Task: estimate the DD-r2SCANH result for a neutral O vacancy defect (VO) (site 3 of 7) in Bi₄LiNb₃O₁₄ (space group C2/c) (44-atom cell) (remark: doubtful).
Answer: calculated widest gap near the Fermi level 2.132 eV
As measured, undoped Bi4LiNb3O14 (C2/c) has a band gap of 3.0 eV (UV-visible spectra).

Task: estimate the HSE06 result for a neutral Sb-on-Al antisite (site 3 of 3) in In2Al3As3Sb2 (space group Imm2) (50-atom cell).
Answer: calculated widest gap near the Fermi level 0.582 eV and calculated gap between filled and empty levels 0.582 eV

Q: What does CAM-B3LYP give for In substituting for Ga in chalcopyrite AgGaS2 (space group I-42d) (10% In)?
A: The calculated widest gap near the Fermi level is 4.842 eV and the calculated gap between filled and empty levels is 4.842 eV.
In the lab, undoped AgGaS2 (chalcopyrite, I-42d) shows a band gap of 2.63 eV (direct).

Task: estimate the PBEsol result for a neutral Sb-on-S antisite (next to 2 Sb and 1 Y) in K2YSbS4 (space group P2/m) (32-atom cell).
Answer: calculated widest gap near the Fermi level 1.540 eV and calculated gap between filled and empty levels 0.000 eV